Computed values

crystal & symmetry & functional & V/N [A^3/atom] & expt. \\
\hline
Mo$_2$N & Pmmn & GGA-PBEsol & 11.7 & Mo2N (I41/amd): volume 11.76 Å³/atom (diffraction) \\
BaPdGaSi$_2$ & I4mm & rev-vdW-DF2 & 21.0 & - \\